Relaxed structures from a DFT study of Cr on Sb's site in Sb2Te3 (R-3m)

They can include metastable forms and reference structures, such as a clean host or a free molecule. Learned potentials proposed many of the starting structures, and made any amorphous part.

A periodic cell (CrSb19Te30, charge +1, net moment 2 μB), relaxed in HSE06:
50
Lattice="10.7161 -3.7122 0 -4.2864 2.4748 -10.3073 0 14.8487 0" pbc="T T T"
Te -2.157 6.207 -10.282
Te 2.138 6.169 -10.297
Te 6.427 6.2 -10.283
Te -0.003 9.881 -10.295
Te 0.111 2.392 -10.208
Te 4.15 2.407 -10.202
Te 2.161 13.739 -10.221
Cr 2.129 1.215 -8.607
Sb 4.276 12.382 -8.352
Sb -2.113 16.095 -8.351
Sb 6.358 1.225 -8.318
Sb -0.019 4.898 -8.313
Sb 4.26 4.907 -8.309
Sb 2.144 8.643 -8.308
Sb -2.13 8.659 -8.285
Sb 6.445 8.693 -8.283
Sb 0.037 12.384 -8.348
Te 4.066 0.099 -6.883
Te 2.108 3.445 -6.911
Te 0.19 14.937 -6.905
Te 2.129 11.168 -6.655
Te -2.169 3.697 -6.631
Te 6.402 3.718 -6.636
Te -0.011 7.418 -6.624
Te 4.264 7.44 -6.635
Te -2.136 11.198 -6.612
Te 6.416 11.169 -6.638
Te 6.434 -1.233 -3.722
Te 4.289 9.886 -3.679
Te 8.619 9.883 -3.696
Te 2.178 13.6 -3.665
Te 0.034 2.502 -3.61
Te 4.296 2.509 -3.623
Te 8.588 2.47 -3.631
Te 2.133 6.191 -3.584
Te 6.444 6.173 -3.644
Te 0.019 9.878 -3.629
Sb 6.451 8.624 -2.055
Sb 8.587 -2.472 -2.002
Sb 2.133 1.258 -1.992
Sb 6.426 1.262 -2.005
Sb 0.017 12.374 -1.966
Sb 4.312 12.382 -2.024
Sb 0.022 5.032 -1.92
Sb 4.269 4.963 -1.87
Sb 8.583 4.968 -1.921
Sb 2.144 8.688 -1.911
Te -0.005 0.021 -0.019
Te 8.572 7.423 -0.004
Te 2.138 11.155 0.001

A periodic cell (CrSb19Te30, net moment 3 μB), relaxed in DD-RSH-CAM:
50
Lattice="10.7161 -3.7122 0 -4.2864 2.4748 -10.3073 0 14.8487 0" pbc="T T T"
Te -2.162 6.204 -10.281
Te 2.135 6.178 -10.302
Te 6.422 6.188 -10.287
Te -0.008 9.898 -10.299
Te 2.145 13.73 -10.264
Te 0.084 2.414 -10.237
Te 4.158 2.422 -10.223
Cr 2.116 1.22 -8.624
Sb 0.029 12.397 -8.358
Sb 4.264 12.4 -8.374
Sb -2.124 16.094 -8.361
Sb 6.352 1.236 -8.321
Sb -0.011 4.912 -8.316
Sb 4.262 4.919 -8.318
Sb -2.123 8.668 -8.288
Sb 2.144 8.656 -8.316
Sb 6.442 8.692 -8.307
Te 4.038 0.121 -6.852
Te 2.104 3.434 -6.883
Te 0.165 14.954 -6.879
Te -2.186 3.714 -6.621
Te 6.401 3.721 -6.624
Te -0.009 7.421 -6.608
Te 4.264 7.44 -6.631
Te -2.14 11.207 -6.609
Te 2.125 11.175 -6.649
Te 6.392 11.182 -6.649
Te 6.425 -1.219 -3.752
Te 8.587 2.476 -3.653
Te 6.45 6.175 -3.666
Te 0.012 9.873 -3.653
Te 4.28 9.884 -3.71
Te 8.594 9.901 -3.716
Te 2.152 13.609 -3.692
Te 0.023 2.509 -3.631
Te 4.299 2.514 -3.627
Te 2.136 6.175 -3.608
Sb 8.567 -2.471 -2.012
Sb 2.109 1.256 -1.993
Sb 6.417 1.256 -1.993
Sb 6.424 8.638 -2.048
Sb -0.007 12.381 -1.983
Sb 4.282 12.383 -2.044
Sb 0.006 5.019 -1.933
Sb 4.267 4.969 -1.887
Sb 8.57 4.965 -1.923
Sb 2.132 8.689 -1.932
Te 10.699 -3.691 -0.036
Te 8.559 7.435 -0.008
Te 2.13 11.159 -0.018

A periodic cell (CrSb19Te30, charge +3), relaxed in DD-RSH-CAM:
50
Lattice="10.7161 -3.7122 0 -4.2864 2.4748 -10.3073 0 14.8487 0" pbc="T T T"
Te -2.143 6.21 -10.304
Te 2.132 6.182 -10.289
Te -4.285 9.915 -10.306
Te 0.025 9.919 -10.305
Te 2.175 13.717 -10.254
Te 0.135 2.371 -10.247
Te 4.159 2.452 -10.173
Cr 2.138 1.161 -8.616
Sb 6.35 1.22 -8.301
Sb 0.009 4.867 -8.3
Sb -2.136 8.643 -8.301
Sb 2.115 8.651 -8.269
Sb 6.419 8.699 -8.271
Sb -0.003 12.388 -8.258
Sb 4.27 12.391 -8.322
Sb -2.099 16.076 -8.328
Sb 4.247 4.923 -8.224
Te 4.068 0.085 -6.836
Te 2.119 3.427 -6.85
Te 0.179 14.934 -6.827
Te -2.161 3.671 -6.619
Te 6.402 3.723 -6.574
Te -0.041 7.405 -6.607
Te -2.167 11.154 -6.588
Te 2.107 11.196 -6.582
Te 6.412 11.161 -6.603
Te 4.242 7.476 -6.549
Te 6.462 -1.223 -3.761
Te 4.29 9.855 -3.767
Te 4.315 2.512 -3.657
Te 8.609 2.487 -3.681
Te 6.452 6.169 -3.707
Te 0.006 9.901 -3.675
Te 8.658 9.969 -3.719
Te 2.214 13.595 -3.722
Te 0.043 2.521 -3.643
Te 2.09 6.165 -3.612
Sb 6.467 8.642 -2.124
Sb 4.328 12.357 -2.074
Sb 8.581 -2.447 -1.995
Sb 2.15 1.237 -1.997
Sb 6.43 1.273 -2.042
Sb 8.571 4.991 -1.952
Sb 0.036 12.375 -1.961
Sb -0.036 4.993 -1.902
Sb 4.262 4.972 -1.869
Sb 2.109 8.663 -1.932
Te -0.006 0.034 -0.013
Te 8.573 7.419 -0.02
Te 2.164 11.156 -0.031

A periodic cell (CrSb19Te30, charge +1), relaxed in DD-RSH-CAM:
50
Lattice="10.7161 -3.7122 0 -4.2864 2.4748 -10.3073 0 14.8487 0" pbc="T T T"
Te -2.16 6.213 -10.302
Te 6.419 6.21 -10.302
Te 2.161 13.71 -10.274
Te 0.088 2.405 -10.229
Te 4.133 2.423 -10.216
Cr 2.125 1.226 -8.566
Sb 4.28 12.399 -8.363
Sb 6.325 1.208 -8.295
Sb -0.017 4.903 -8.29
Sb 4.221 4.894 -8.27
Sb -2.153 8.667 -8.285
Sb 2.135 8.658 -8.297
Sb 6.43 8.7 -8.28
Sb 0.026 12.419 -8.34
Sb -2.106 16.097 -8.349
Te 4.084 0.064 -6.824
Te 2.084 3.5 -6.829
Te 0.168 14.943 -6.85
Te -2.18 3.706 -6.596
Te 6.382 3.716 -6.594
Te -0.028 7.437 -6.598
Te 4.251 7.465 -6.596
Te -2.156 11.196 -6.589
Te 2.127 11.197 -6.637
Te 6.416 11.175 -6.619
Te 6.426 -1.239 -3.764
Te 8.608 9.877 -3.756
Te 8.583 2.446 -3.678
Te 0.029 2.512 -3.659
Te 4.278 2.505 -3.686
Te 6.423 6.15 -3.7
Te 0.007 9.883 -3.676
Te 4.281 9.892 -3.728
Te 2.181 13.619 -3.717
Te 2.119 6.216 -3.61
Sb 6.438 8.647 -2.078
Sb 8.582 -2.472 -2.047
Sb 2.161 1.269 -2.014
Sb 6.428 1.266 -2.041
Sb 8.562 4.971 -1.962
Sb 0.015 12.387 -2.006
Sb 4.315 12.386 -2.044
Sb 0.008 5.011 -1.923
Sb 4.266 4.974 -1.891
Sb 2.132 8.685 -1.928
Te 10.698 -3.677 -0.033
Te 6.414 3.691 -0.005
Te 4.276 7.409 -0.007
Te 8.559 7.411 -0.032
Te 2.123 11.181 -0.005

A periodic cell (CrSb19Te30, charge -1, net moment 4 μB), relaxed in DD-RSH-CAM:
50
Lattice="10.7161 -3.7122 0 -4.2864 2.4748 -10.3073 0 14.8487 0" pbc="T T T"
Te 4.235 2.452 -10.255
Te -2.142 6.192 -10.292
Te 2.152 6.179 -10.296
Te 0.002 9.893 -10.302
Te 0.108 2.409 -10.21
Cr 2.117 1.235 -8.518
Sb 4.268 12.404 -8.362
Sb 6.363 1.231 -8.324
Sb 0.026 4.904 -8.277
Sb 4.251 4.921 -8.289
Sb -2.137 8.654 -8.31
Sb 2.143 8.66 -8.331
Sb 6.433 8.678 -8.321
Sb 0.009 12.406 -8.339
Sb -2.087 16.067 -8.328
Te 4.105 0.095 -6.822
Te 0.057 14.871 -6.772
Te 2.126 3.629 -6.737
Te 2.124 11.175 -6.651
Te 6.387 11.16 -6.662
Te -2.156 3.699 -6.613
Te 6.409 3.716 -6.617
Te -0.019 7.447 -6.62
Te 4.264 7.442 -6.641
Te -2.158 11.173 -6.635
Te 6.439 -1.231 -3.713
Te 8.604 2.449 -3.656
Te 6.454 6.145 -3.674
Te 0.022 9.879 -3.669
Te 4.298 9.891 -3.686
Te 8.603 9.913 -3.691
Te 2.164 13.616 -3.68
Te 0.049 2.484 -3.639
Te 4.319 2.478 -3.628
Te 2.164 6.179 -3.63
Sb 8.577 -2.479 -1.967
Sb 6.443 1.245 -1.983
Sb 2.127 1.266 -1.97
Sb 2.131 8.659 -1.954
Sb 6.443 8.665 -2.004
Sb 0.001 12.384 -1.995
Sb 4.29 12.371 -2.014
Sb 0.006 4.979 -1.921
Sb 4.286 4.967 -1.915
Sb 8.57 4.954 -1.944
Te -0.001 0.012 -0.028
Te 0.001 7.428 0
Te 8.564 7.42 -0.018
Te 2.138 11.152 -0.013
Te 6.437 11.163 -0.032

A periodic cell (CrSb19Te30, charge +3, net moment 2 μB), relaxed in DD-RSH-CAM:
50
Lattice="10.7161 -3.7122 0 -4.2864 2.4748 -10.3073 0 14.8487 0" pbc="T T T"
Te -2.157 6.215 -10.294
Te 2.134 6.163 -10.284
Te 6.426 6.204 -10.286
Te -0.004 9.885 -10.292
Te 4.287 9.888 -10.306
Te -2.13 13.637 -10.301
Te 0.106 2.398 -10.236
Te 4.171 2.422 -10.188
Te 2.163 13.712 -10.239
Cr 2.136 1.21 -8.591
Sb 4.27 12.393 -8.362
Sb 6.362 1.246 -8.281
Sb -0.02 4.892 -8.315
Sb 4.249 4.926 -8.261
Sb 2.126 8.639 -8.268
Sb -2.138 8.67 -8.264
Sb 6.434 8.698 -8.274
Sb 0.01 12.379 -8.303
Sb -2.138 16.092 -8.316
Te 2.086 3.456 -6.865
Te 0.168 14.926 -6.859
Te 4.09 0.084 -6.833
Te -2.171 3.689 -6.594
Te 6.394 3.735 -6.586
Te -0.022 7.416 -6.597
Te 4.263 7.47 -6.581
Te -2.144 11.191 -6.575
Te 2.146 11.173 -6.626
Te 6.422 11.163 -6.606
Te 6.437 -1.231 -3.754
Te 0.022 2.517 -3.655
Te 8.592 2.469 -3.685
Te 6.446 6.152 -3.704
Te 0.029 9.893 -3.656
Te 4.316 9.858 -3.733
Te 8.647 9.887 -3.727
Te 2.174 13.592 -3.695
Te 4.286 2.513 -3.647
Te 2.135 6.196 -3.604
Sb 6.477 8.61 -2.109
Sb 4.322 12.371 -2.07
Sb 8.581 -2.467 -2.014
Sb 2.127 1.26 -2.012
Sb 6.414 1.261 -2.031
Sb 0.007 5.019 -1.957
Sb 8.594 4.954 -1.985
Sb 4.273 4.965 -1.884
Sb 2.149 8.675 -1.908
Sb 0.025 12.37 -1.948
Te 0.005 0.034 -0.017

A periodic cell (CrSb19Te30, charge +1, net moment 2 μB), relaxed in DD-RSH-CAM:
50
Lattice="10.7161 -3.7122 0 -4.2864 2.4748 -10.3073 0 14.8487 0" pbc="T T T"
Te -2.16 6.205 -10.275
Te 2.138 6.168 -10.293
Te 6.426 6.198 -10.276
Te -0.002 9.883 -10.291
Te -2.145 13.631 -10.304
Te 0.092 2.404 -10.225
Te 4.169 2.419 -10.216
Te 2.164 13.718 -10.242
Cr 2.127 1.214 -8.594
Sb 6.36 1.228 -8.304
Sb -0.019 4.904 -8.301
Sb 4.258 4.913 -8.294
Sb 2.143 8.646 -8.296
Sb -2.133 8.662 -8.27
Sb 6.444 8.692 -8.275
Sb 0.034 12.384 -8.337
Sb 4.275 12.381 -8.342
Sb -2.118 16.093 -8.339
Te 2.101 3.456 -6.874
Te 0.172 14.93 -6.866
Te 4.077 0.093 -6.841
Te -2.173 3.702 -6.606
Te 6.4 3.721 -6.609
Te -0.013 7.42 -6.6
Te 4.265 7.443 -6.612
Te -2.137 11.199 -6.589
Te 2.128 11.167 -6.631
Te 6.413 11.171 -6.615
Te 6.433 -1.231 -3.751
Te 8.595 2.469 -3.654
Te 6.449 6.158 -3.674
Te 0.021 9.874 -3.652
Te 4.294 9.88 -3.706
Te 8.626 9.88 -3.721
Te 2.177 13.601 -3.688
Te 0.031 2.513 -3.637
Te 4.299 2.511 -3.643
Te 2.143 6.194 -3.607
Sb 6.453 8.62 -2.067
Sb 8.585 -2.469 -2.02
Sb 2.131 1.258 -2
Sb 6.427 1.259 -2.014
Sb 0.018 12.374 -1.979
Sb 4.311 12.378 -2.037
Sb 0.021 5.025 -1.93
Sb 4.273 4.963 -1.89
Sb 8.582 4.964 -1.935
Sb 2.148 8.685 -1.925
Te -0.003 0.022 -0.02
Te 8.57 7.424 -0.002
